First-principles data

Compound, Symmetry, Case, Theory, Remark, Computed band gap [eV], experiment
Al1 Au1 Se1 Te1, "P4/nmm, no. 129", -, r2SCAN meta-GGA, -, 0.0, -
ordered Sc0.5Al0.5N, "P3m1, no. 156", external pressure of 15 GPa, r2SCAN meta-GGA, -, 2.1, -
ordered Ta0.5Nb0.5P, "Imm2, no. 44", uniaxial strain ∥ [010]: +1.5%, HSEsol, "doubtful: the step to a band edge, which was taken from another method's bands, may not hold here", 0.0, -
Cd1 Cl2, "R-3m, no. 166", same cell size and shape as CdBr2, HSE03, -, 4.6, "unstrained Cd1 Cl2 (R-3m): band gap = 6.4 eV (single crystal, near-normal-incidence reflectance)"
SnSiC2, P3m1, +2.4% biaxial strain in the (0001) plane, HSE06 hybrid DFT, -, 2.0, -
Ca1 Cd1 Mg2 Se4, "Cm, no. 8", (001) plane strained biaxially by +2%, HSE06@PBE, -, 2.7, -
Ag2 Cu1 In1, "P3m1, no. 156", (0001) plane strained biaxially by -1.5%, DFT (PBEsol), -, 0.0, -
tetragonal perovskite BaTiO3, -, (110) plane strained biaxially by +1.2%, GW (G0W0 from PBEsol), -, 3.4, "unstrained BaTiO3 (tetragonal, P4mm): band gap = 3.3 eV"
Pb8S7Se, P2/m, +0.75% biaxial strain in the (001) plane, LAK, -, 1.0, -
Ge1 Se1 Sn1 Te1, "R3m, no. 160", +1.12% [0001]/[1-100] shear strain, HSE06@PBE, -, 0.6, -
La3 N3 O4 Ti2, "I-4m2, no. 119", external pressure of 12 GPa, PBEsol0, -, 2.8, -
CoIr2Si6, P-3m1, +1% uniaxial strain along [1-100], optB86b-vdW, -, 0.0, -
Ga2Al2GeO8, C2/m, -, DFT (PBEsol), -, 3.1, -
half-Heusler MnPtSn, -, -, WC, -, 0.0, -
TiSiAs2O, Cm, -, DFT (PBE), -, 0.0, -
Se1 Sn1, -, "two-dimensional (2D) nanosheet, ε_biax = -1% in plane", PW91, -, 0.8, -
Mg1 O2 Sn1, "Imma, no. 74", Imma-ordered, PBE+D3, -, 1.8, -
thortveitite-type Mn2P2O7, -, (100) plane strained biaxially by +0.5%, DFT (PBE), -, 1.6, -
Cu2 Ge2 La1, "I4/mmm, no. 139", external pressure of 8 GPa, AM05, -, 0.0, -
B3 O6 Sc1, "C2, no. 5", -, HSE06 hybrid DFT, -, 6.2, -
ordered Sn0.25Si0.75C, "P-43m, no. 215", uniaxial strain ∥ [111]: -1.6%, DFT (PBEsol), -, 1.7, -
Al1 Ga5 N6, "P3m1, no. 156", -, DFT-LDA, -, 2.4, -
Ga2 Hf2 In1 N5, "R-3m, no. 166", -, DFT (PBE), -, 0.6, -
Ag3Cu4Al3, P3m1, -, DFT (PBEsol), -, 0.0, -